Simulation summary

O4Pb3Ti (#26) by r2SCAN+U+rVV10 -> calculated bandgap energy 0.00 eV
AuTlZr (#129) by DFT (r2SCAN) -> calculated bandgap energy 0.00 eV
Mn2P2Sr (#164) by hybrid DFT (HSE06) -> calculated bandgap energy 0.80 eV
CsRb5Te3 (#62) by HSEsol -> calculated bandgap energy 2.55 eV
B6LuMnZr (#51) by DFT (r2SCAN) -> calculated bandgap energy 0.00 eV
AlO4P (#131) by DD-RSH-CAM -> calculated bandgap energy 8.73 eV [lab value: AlO4P (phase not stated): optical gap = 8.1 eV]
B7Br6Cl8Fe2N7NiV4 (#1) by hybrid DFT (HSE06) -> calculated bandgap energy 2.43 eV
NiFe2O4 (C2/m) by r2SCANh -> calculated bandgap energy 2.49 eV
V2W2O9 (R-3c) by hybrid DFT (HSE06) -> calculated bandgap energy 1.75 eV
Sr5CoP4 (P21) by DFT (r2SCAN) -> calculated bandgap energy 0.93 eV
GeI2Sb6 (#164) by r2SCAN+rVV10 -> calculated bandgap energy 0.00 eV
Ba3Ni2P4 (#92), NM calculation by DFT (r2SCAN) -> calculated bandgap energy 0.00 eV
trirutile O6Ta2V by hybrid DFT (HSE06) -> calculated bandgap energy 1.62 eV
MnSiO3 (P21/c) by r2SCAN+U -> calculated bandgap energy 3.26 eV
F13H4Mo2N (#5) by r2SCAN+rVV10 -> calculated bandgap energy 3.56 eV
AlSe (#194), NM calculation by r2SCAN+rVV10 -> calculated bandgap energy 1.43 eV
B4Mn4TaW2 (#139) by DFT (r2SCAN) -> calculated bandgap energy 0.00 eV
F4Pd (#43) by DFT (r2SCAN) -> calculated bandgap energy 1.27 eV
BiSi2O4 (P1) by r2SCAN+rVV10 -> calculated bandgap energy 0.00 eV
CdN2Ti (#141) by hybrid DFT (HSE06) -> calculated bandgap energy 0.80 eV
AlN (F-43m) by hybrid DFT (HSE06) -> calculated bandgap energy 4.55 eV [lab value: band gap = 5.34 eV (zincblende)]
GaHf3N5 (Imm2) by DFT (r2SCAN) -> calculated bandgap energy 0.78 eV
SnMoO3 (P-1) by r2SCAN+rVV10 -> calculated bandgap energy 0.57 eV
CrO6RuSmSr (#4) by hybrid DFT (HSE06) (remark: 4f levels left out) -> calculated bandgap energy 1.18 eV
O5RuV2 (#1) by r2SCAN+U -> calculated bandgap energy 0.20 eV
WNiB (Pnma) by DFT (r2SCAN) -> calculated bandgap energy 0.00 eV
MnO2 (#87) by hybrid DFT (HSE06) -> calculated bandgap energy 3.05 eV [lab value: band gap = 1.3 eV (α)]
Al3Si4Sb3 (R-3m) by r2SCAN+rVV10 -> calculated bandgap energy 0.00 eV
O4PY (#62) by DD-r2SCANH with spin-orbit coupling -> calculated bandgap energy 9.50 eV [lab value: O4PY (I41/amd): optical gap = 8.55 eV (powder, 7 K, exciton peak in VUV luminescence excitation spectrum)]
BeF2 (#88) by an optimally tuned hybrid -> calculated bandgap energy 14.84 eV
BW4Y (#63) by DFT (r2SCAN) -> calculated bandgap energy 0.00 eV
Br2CdCl3 (#2) by hybrid DFT (HSE06) -> calculated bandgap energy 2.60 eV